| Formula | Symmetry | Functional | Remark | Result | measured |
|---|---|---|---|---|---|
| Na2MnI2Br2 | Cmmm | r2SCAN+U | - | largest atomic moment 4.59 μB; magnetisation 0.00 T; lead of parallel spins over the best other order -1 meV per magnetic atom | - |
| orthorhombic Y3Re | Pnma | r²SCAN | - | largest atomic moment 0.02 μB; magnetisation 0.02 T; size of the spin polarisation at Fermi level 2 % | - |
| MnPdSi | P-62m | r²SCAN | - | largest atomic moment 3.71 μB; magnetisation 0.00 T; size of the spin polarisation at Fermi level 0.0 %; lead of parallel spins over the best other order -5 meV per magnetic atom | - |
| orthorhombic Cr2AlB2 | Cmmm | r²SCAN | - | largest atomic moment 0.76 μB; magnetisation 0.00 T; size of the spin polarisation at Fermi level 0.0 %; lead of parallel spins over the best other order -5 meV per magnetic atom | - |
| cubic In5Cr3O12 | I213 | r2SCAN+U | - | largest atomic moment 2.47 μB; magnetisation 0.44 T; lead of parallel spins over the best other order 16 meV per magnetic atom | - |
| CaCu3Ti4O12 | Im-3 | r2SCAN+U | - | largest atomic moment 0.65 μB; magnetisation 0.00 T; lead of parallel spins over the best other order -5 meV per magnetic atom | ordered moment 0.796 μB (for Cu, at 2 K, by neutron diffraction, on a single crystal) |
| FeRhIr4 | Pmmm | r²SCAN | - | largest atomic moment 3.04 μB; magnetisation 0.35 T; size of the spin polarisation at Fermi level 4 %; lead of parallel spins over the best other order 22 meV per magnetic atom | - |
| K3BaMgSn | P3m1 | r²SCAN | - | largest atomic moment 0.09 μB; magnetisation 0.01 T; size of the spin polarisation at Fermi level 7 % | - |
| trigonal TaMo2S6 | P3m1 | r²SCAN | the magnetic order is undecided | largest atomic moment 0.25 μB; magnetisation 0.04 T; size of the spin polarisation at Fermi level 38 %; lead of parallel spins over the best other order 0.0 meV per magnetic atom | - |
| cubic ZrTc2Ga | Fm-3m | r²SCAN | the magnetic order is undecided | largest atomic moment 0.81 μB; size of the spin polarisation at Fermi level 10 % | - |
| CoIrBeB2 | P4/nmm | r²SCAN | the magnetic order is undecided | largest atomic moment 0.46 μB; magnetisation 0.08 T; size of the spin polarisation at Fermi level 46 %; lead of parallel spins over the best other order 0.0 meV per magnetic atom | - |
| tetragonal MoReO4F2 | P4/mmm | r2SCAN+rVV10 | the magnetic order is undecided | largest atomic moment 0.42 μB; magnetisation 0.07 T; size of the spin polarisation at Fermi level 4 %; lead of parallel spins over the best other order 1 meV per magnetic atom | - |
| hexagonal Ba3Nb8O21 | P63/mcm | r²SCAN | the magnetic order is undecided | largest atomic moment 0.28 μB; magnetisation 0.07 T; size of the spin polarisation at Fermi level 26 % | - |
| TaCr3H8 | Pm-3m | r²SCAN | - | largest atomic moment 2.63 μB; magnetisation 1.25 T; size of the spin polarisation at Fermi level 81 %; lead of parallel spins over the best other order 13 meV per magnetic atom | - |
| hexagonal BaPtBi | P63/mmc | r2SCAN+rVV10 | the magnetic order is undecided | largest atomic moment 0.09 μB; magnetisation 0.03 T; size of the spin polarisation at Fermi level 48 %; lead of parallel spins over the best other order 4 meV per magnetic atom | - |
| Li4(O2)F3 | R-3m | r²SCAN | the magnetic order is undecided | largest atomic moment 0.34 μB; magnetisation 0.16 T; size of the spin polarisation at Fermi level 100 %; lead of parallel spins over the best other order 0.0 meV per magnetic atom | - |
| 1T-Li2NiO2 | - | r²SCAN | - | largest atomic moment 1.63 μB; magnetisation 0.00 T; lead of parallel spins over the best other order -1 meV per magnetic atom | - |
| SrLaSb | I4/mmm | r2SCAN+rVV10 | - | largest atomic moment 0.19 μB; magnetisation 0.08 T; size of the spin polarisation at Fermi level 7 % | - |
| monoclinic La2FeVO6 | P21/c | r2SCAN+U | - | largest atomic moment 3.95 μB; magnetisation 0.29 T; lead of parallel spins over the best other order -59 meV per magnetic atom | - |
| monoclinic Al4CrO5(OH)5 | Cm | r²SCAN | - | largest atomic moment 2.40 μB; magnetisation 0.00 T; lead of parallel spins over the best other order -2 meV per magnetic atom | - |
| rhombohedral NbNi5Ga4 | R-3m | r²SCAN | the magnetic order is undecided | largest atomic moment 0.45 μB; magnetisation 0.00 T; size of the spin polarisation at Fermi level 0.0 %; lead of parallel spins over the best other order -1 meV per magnetic atom | - |
| hexagonal ZrTcAs | P-62m | r²SCAN | the magnetic order is undecided | largest atomic moment 0.06 μB; magnetisation 0.02 T; size of the spin polarisation at Fermi level 21 %; lead of parallel spins over the best other order 0.0 meV per magnetic atom | - |
| orthorhombic Zr3Co | Cmcm | r²SCAN | - | largest atomic moment 0.86 μB; magnetisation 0.00 T; size of the spin polarisation at Fermi level 0.0 %; lead of parallel spins over the best other order -15 meV per magnetic atom | - |
| hexagonal ThFe3Ni2 | P6/mmm | r²SCAN | - | largest atomic moment 2.73 μB; magnetisation 1.06 T; size of the spin polarisation at Fermi level 66 %; lead of parallel spins over the best other order 8 meV per magnetic atom | - |